First-principles data

Formula  Symmetry  System  Theory  Remark  Result  observed
HfTiO4  I41md  +2.4% uniaxial strain along [001]  DFT-PBEsol  -  energy relative to the unstrained structure 7.576 meV atom⁻¹; uniaxial stress (tension positive) 8.751 GPa  -
Hg1 Mg1 S3 Te2 Zn3  Cm, no. 8  -  DFT-r2SCAN  -  E_form -0.76 eV atom⁻¹  -
Bi1 O8 Sb1 V2  P2, no. 3  -  DFT-PBEsol  -  ΘD (elastic) 244.9 K  -
Pt3 Ta1  P4/mmm, no. 123  -  PET-MAD-S 1.6 (machine-learned potential)  without LO-TO splitting  top zone-centre optical mode 204 1/cm  -
Mo1 Se1 Te1  Cm, no. 8  -  rVV10  -  atomic volume 24.1 Å³ per atom  -
La2OSeF2  R-3m  -  DFT-PBEsol  -  conduction-band effective mass 1.48 m_0  -
ordered Sc0.2Ga0.8N  I4/m, no. 87  -  GFN1-xTB (tight binding)  -  atomic volume 10.1 Å³ per atom  -
Mo1 Nb1 Rh1 Ta1  P4mm, no. 99  -  DFT-r2SCAN  -  E_form -0.32 eV atom⁻¹  -
L12 TiIr3  -  external pressure of 20 GPa  DFT-r2SCAN  -  atomic volume 13.5 Å³ per atom  TiIr3 (Pm-3m) at ambient pressure: volume 14.36 Å³/atom (diffraction)
SiO2  Ibam  -  DFT-PBEsol  without LO-TO splitting  top zone-centre optical mode 1196 1/cm  SiO2 (rutile (stishovite), P42/mnm): highest zone-centre phonon 967 cm⁻¹ (Raman scattering)
As1 Sc4 Se3  Cmmm, no. 65  biaxially strained by +3% in the (001) plane, cell otherwise fixed  DFT-r2SCAN  -  near-Fermi-level density of states (DOS, window half-width ≈ 0.2 eV) 0.516 states/eV per atom; energy relative to the unstrained structure 21.50 meV atom⁻¹; avg. in-plane stress (+ = tension) 5.218 GPa  -
B4 Hf1 Y1  Pmmm, no. 47  -  DFT (LDA)  -  lowest zone-centre optic mode frequency (negative when imaginary) 185.8 1/cm  -
Ge3 S2 Se4 Sn3  P-3m1, no. 164  -  DFT-PBEsol  -  lowest zone-centre optic mode frequency (negative when imaginary) -92.75 1/cm  -
ordered Hg0.5Zn0.5Te  P-4m2, no. 115  -  MACE-MPA-0 (machine-learned potential)  -  lowest zone-centre optic mode frequency (negative when imaginary) 24.48 1/cm  -
TiTaRe2Mo4  R-3m  -  PET-MAD-S 1.6 (machine-learned potential)  without LO-TO splitting  top zone-centre optical mode 263 1/cm  -
Pd1 Pt1 Zn1  I4mm, no. 107  -  DFT (LDA)  -  atomic volume 13.7 Å³ per atom  -
Na3HF2  Immm  -0.8% uniaxial strain along [001]  DFT-PBEsol  -  lowest zone-centre optic mode frequency (negative when imaginary) 152.3 1/cm; average ε∞ 2.231; isotropically averaged refractive index n(λ → ∞) 1.494  -
Li9 N1 Se3  Pm-3m, no. 221  -  DFT-PBEsol  -  bulk modulus K 44 GPa  -
Co1 Fe3 Sn8  P422, no. 89  -  BEEF-vdW  not the ground state  net magnetization 0.50 μB per atom  -
Mo1 O3 Y1  Pnma, no. 62  uniaxially strained by -1.2% along [001]  DFT-HSE06  not the ground state  maximum first-shell bond length around yttrium 2.827 Å; average transverse strain 0.387 %  -
Ca2 Cl5 Rb1  Immm, no. 71  +2.4% [010]/[100] shear strain  WC  -  calculated minimum direct energy gap 4.733 eV  -
ZrNb  Fd-3m  -  DFT-PBEsol  -  atomic volume 19.4 Å³ per atom  -
half-Heusler ZrPtSn  -  -  DFT (LDA)  -  atomic volume 20.7 Å³ per atom  -
As2 Au1 Cs4 Cu1  C2/m, no. 12  uniaxially strained by +1.5% along [100]  r2SCAN+rVV10  -  energy relative to the unstrained structure 0.490 meV atom⁻¹; uniaxial stress (tension positive) 0.302 GPa  -
Nb1 W3  P4/mmm, no. 123  -  DFT-PBEsol  -  ρ_calc 16.65 g/cc; average nearest-neighbor distance ⟨dNN⟩ 2.753 Å; lattice constant a 4.495 Å; lattice parameter c 3.179 Å; average nearest-neighbor distance at the 8-coordinate W site 2.753 Å  -
BaMgAg2  R-3m  -  DFT-HSE06  -  atomic volume 29.3 Å³ per atom  -
NbCuZn  Cmcm  -  DFT-PBEsol  without LO-TO splitting  top zone-centre optical mode 274 1/cm  -
Ra2Be4As3P  Amm2  -  DFT-HSE06  -  E_form -0.70 eV atom⁻¹  -
Y2CN2O2  P63/mmc  +1.5% uniaxial strain along [0001]  DD-r2SCANH  -  calculated minimum direct energy gap 6.251 eV  -
Ag1 Hg2 Lu1 S2 Se2  Cm, no. 8  -  HISS  -  atomic volume 27.5 Å³ per atom  -
Cd2 Pb1 S1 Te2  P3m1, no. 156  -  PET-OMat-S (machine-learned potential)  -  E_form -0.39 eV atom⁻¹  -
Al1 Mo3 Pt1 Ti3  R3, no. 146  -  DFT-HSE06  -  calculated energy gap 0.00 eV  -